Computed values

Within M06-HF, ordered InP₀.₆As₀.₄ (Imm2, no. 44) is found to have a computed E_g of 4.92 eV. Measurements on InP0.6As0.4 (alloy, F-43m) find a band gap of 0.93 eV (film, 4 K, photoluminescence). SnPb₂S₃ (Pmmn, no. 59) was studied in r2SCAN50 (remark: doubtful: it relaxed to a cell whose proportions differ from the given one's by over 8%), where its cell volume per atom equals 27.5 Å³ per atom.